Compound & Space group & Case & experiment & Method & Result \\
\hline
ScSi2NbO8 & I-4m2 & -1.2% biaxial strain in the (110) plane & - & LAK & calculated E_gap 3.33 eV \\
TiSnS₃Se & P3m1, trigonal & - & - & PBE+D3(BJ) & ρ 4.479 g/cm³; mean nearest-neighbor separation 2.517 angstrom; lattice parameter a 3.558 angstrom; cell parameter along the c axis 11.55 angstrom; average of the 6 shortest interatomic distances from the Ti site 2.508 angstrom \\
KSrCO₃F & P6̄m2, hexagonal & +4.5% uniaxial strain along [0001] & - & r2SCAN & low-frequency dielectric constant 10.5 \\
GeTiO₄ & P3̄m1, trigonal & - & - & rigid-ion Morse (force field) & cell volume per atom 22.0 Å³/atom \\
VNbSe₄ & P2₁/c, monoclinic & - & - & PBEsol & magnetic moment 0.26 μB/atom \\
Ti₃C₂Si & P6₃/mmc, hexagonal & - & volume = 11.89 Å³/atom (diffraction) & PBEsol & cell volume per atom 11.7 Å³/atom \\
Co₂PdNi & Cmmm, orthorhombic & - & - & LDA & N(E) within ~0.2 eV of EF 1.165 states/eV per atom; mean Fermi speed 3.081 10⁵ m/s; DOS spin polarization near EF -74.97 %; largest local spin magnetic moment μ_spin 1.780 Bohr magnetons \\
KAg₃Se₂ & C2/m, monoclinic & -1.5% biaxial strain in the (010) plane & unstrained KAg3Se2 (C2/m): volume = 23.98 Å³/atom (diffraction) & PBE & cell volume per atom 24.4 Å³/atom \\